Calculated properties

According to rigid-ion Morse (force field), ZrGeO4 (P21) (remark: doubtful: it relaxed to a cell whose proportions differ from the given one's by over 8%; without LO-TO splitting) has a top optical phonon of 922 cm-1. As measured, ZrGeO4 (I41/a) has a highest zone-centre phonon of 802 cm⁻¹ (powder, Raman spectroscopy).